Simulation summary

orthorhombic Tl2DyCl5 (thallium dysprosium chloride) (space group Pnma) was studied in hybrid DFT (HSE06) (remark: 4f levels left out), where its calculated band gap equals 4.4 eV.
Within hybrid DFT (HSE06), tetragonal BaSr2Ti2O7 (barium strontium titanium oxide) (space group I4/mmm) is found to have a calculated band gap of 3.4 eV.
Within r²SCAN+U, trigonal Ba2AlV2F11 (barium aluminum vanadium fluoride) (space group P3_2) is found to have a calculated band gap of 2.7 eV.
orthorhombic barium magnesium fluoride (BaMgF4) (space group Cmc2_1) was studied in an optimally tuned hybrid with spin-orbit coupling, where its calculated band gap equals 12.4 eV. Measurements on it find an optical gap of 9.5 eV (absorption onset from transmission and excitation spectra).
Within DFT (r2SCAN), tetragonal ZnMgSi2P4 (space group I-4) is found to have a calculated band gap of 1.6 eV.
Within DD-RSH-CAM with spin-orbit coupling, MgZn2S3 (space group Cmc21) is found to have a calculated band gap of 4.6 eV.
Within hybrid DFT (HSE06), triclinic BiTiNbO6 (bismuth titanium niobium oxide) (space group P1) is found to have a calculated band gap of 3.7 eV.
ScSnH (space group Pnma) was studied in hybrid DFT (HSE06), where its calculated band gap equals 0.0 eV.